DFT results

Calculations on the rubidium tantalum niobium sulfide Rb2TaNbS6 in Imm2 with GGA-PBEsol yield a lattice constant a of 7.233 Å, a unit-cell edge length b of 8.520 Å and a c lattice constant of 8.431 Å.
With r²SCAN, we obtain for HfMoSi2C4 in P3m1 ((0001)-plane biaxial strain: -2%) a lattice constant a of 3.160 Å, a c lattice constant of 11.09 Å, a density ρ of 6.560 g/cm³, an average nearest-neighbor distance of 1.935 Å, a shortest center-to-vertex distance in the Si coordination polyhedron of 1.847 Å and a maximum first-shell Si–neighbour separation r_max of 1.924 Å.
With r²SCAN, we obtain for coloradoite (HgTe) a lattice constant a of 6.574 Å, a density ρ of 7.674 g/cm³, an average nearest-neighbor distance of 2.846 Å, a shortest center-to-vertex distance in the Hg coordination polyhedron of 2.846 Å and a maximum first-shell Hg–neighbour separation r_max of 2.846 Å. In the lab, it shows a = 6.43 Å (zincblende, 298 K) and a density of 8.081 g/cm³ (single crystal, 290 K).
Calculations on Na3TeF in Pm-3m (at 6 GPa) with r²SCAN yield a lattice constant a of 4.463 Å, a density ρ of 4.027 g/cm³, an average nearest-neighbor distance of 2.416 Å, a shortest center-to-vertex distance in the Te coordination polyhedron of 3.156 Å, a maximum first-shell Te–neighbour separation r_max of 3.156 Å and a volumetric strain of -12.60 %. Experiment gives Na3TeF (Pm-3m) at ambient pressure a = 4.703 Å (powder, X-ray diffraction).